Simulation summary

N12 gives rhombohedral Ca4ZnPb2 in R-3m (in the unit cell of Ca4HgPb2) a bulk modulus of 27 GPa.
r²SCAN gives orthorhombic Fe4Co4PtNi in Amm2 (under 5 GPa pressure) a density of states within about 0.2 eV of the Fermi level of 0.709 states/eV per atom, a spin polarisation near the Fermi level of -67.07 % and a largest spin moment on one atom of 2.945 μB.
RPA@r2SCAN gives orthorhombic TiIr2 in Cmmm a formation energy of -0.79 eV per atom.
PBEsol predicts that monoclinic MgZn4Se2Te3 in C2/m (under 1.5 GPa pressure) has a density of states within about 0.2 eV of the Fermi level of 0.299 states/eV per atom.
MACE-MPA-0 (machine-learned potential) predicts that tetragonal Ta5Mn3 in P4/mmm has a bulk modulus of 260 GPa.
GW (G₀W₀@r2SCAN) predicts that C13H12N2O2 in P-1 has a calculated band gap of 5.19 eV.
BEEF-vdW gives Fe2Ni in Immm (+2% biaxial strain in the (010) plane) a density of states within about 0.2 eV of the Fermi level of 0.816 states/eV per atom, a mean Fermi velocity of 3.129 10⁵ m/s, a spin polarisation near the Fermi level of -64.69 % and a largest spin moment on one atom of 2.597 μB.
BLYP+D3(BJ) predicts that rhombohedral Cd6S5Se in R3m (under 1 GPa pressure) has a calculated band gap of 0.88 eV.
r²SCAN gives rhombohedral Mg2RhAl3 in R-3m (under 10 GPa pressure) a density of states within about 0.2 eV of the Fermi level of 0.275 states/eV per atom, a shear modulus (Hill average) of 86.66 GPa, a Young's modulus (Hill average) of 215.7 GPa, an elastic constant C11 of 243.5 GPa, an elastic constant C12 of 79.98 GPa and an elastic constant C13 of 80.78 GPa.
As measured, unstrained PdCu3 (Pm-3m) has a volume of 12.56 Å³/atom (diffraction). PBEsol gives Cu3Au-type PdCu3 (uniaxially strained by +2% along [001]) a volume of 12.3 Å³ per atom.
MACE-MPA-0 (machine-learned potential) predicts that Sc6O6SeS2 in P-31m has a bulk modulus of 128 GPa.
HSE06 gives tetragonal LaFe2CoC in P4/mmm (remark: doubtful: the cell isn't fully relaxed) a volume of 14.5 Å³ per atom.